[GGA-PBEsol] Ba2ZrTiO6 in P4/mmm, +1.6% uniaxial strain along [110]: atomic volume = 14 A^3/atom
[GGA-PBE] Ba2 Bi1 O6 Ta1 in R-3, (0001) in-plane biaxial strain of -2%: atomic volume = 16 A^3/atom
[PBE+D3(BJ)] Al4Te2SeS in P3m1: atomic volume = 27 A^3/atom
[PET-MAD-S 1.6 (machine-learned potential)] zinc-blende tin(II) sulfide: atomic volume = 34 A^3/atom [experiment: SnS (Pnma): volume = 24.31 Å³/atom (diffraction)]
[GGA-PBEsol] SnGe3 in P3m1, +1.6% biaxial strain in the (0001) plane: atomic volume = 26 A^3/atom
[r²SCAN+D3(BJ)] As1 Cd2 Cl1 in P3m1, 4.5 GPa: atomic volume = 25 A^3/atom
[PET-OMat-S (machine-learned potential)] hcp tantalum metal in P63/mmc: atomic volume = 19 A^3/atom [experiment: Ta (P-421m): volume = 18.34 Å³/atom (diffraction)]
[GGA-PBE] Ag5CuSn2 in Pm: atomic volume = 19 A^3/atom
[GGA-PBEsol] MgZn3O4 in P3m1, -2.4% biaxial strain in the (0001) plane: atomic volume = 12 A^3/atom
[PET-OMat-S+D3(BJ) (machine-learned potential)] ordered In0.25Ga0.75Se0.75S0.25 in P3m1, under uniaxial strain of +1% in the [0001] direction: atomic volume = 25 A^3/atom
[PET-MAD-S 1.6 (machine-learned potential)] C1 Si3 in P-4m2: atomic volume = 14 A^3/atom
[GGA-PBE] monoclinic nickel(II) tungstate, under uniaxial strain of -2.4% in the [100] direction: atomic volume = 11 A^3/atom [experiment: unstrained NiWO4 (P2/c): volume = 10.65 Å³/atom (diffraction)]
[GGA-PBEsol] O6 Sn1 Sr2 Zr1 in I4/m, (100) in-plane biaxial strain of +1.5%: atomic volume = 14 A^3/atom
[r²SCAN] Au2CuSn3 in R-3c, at 4.5 GPa: atomic volume = 21 A^3/atom
[rigid-ion Morse (force field)] Li2NiZrO4 in C2/m, -1.6% uniaxial strain along [010]: atomic volume = 10 A^3/atom
[PET-MAD-S 1.6 (machine-learned potential)] ordered In0.5Ga0.5As0.5Sb0.5 in Pmm2: atomic volume = 29 A^3/atom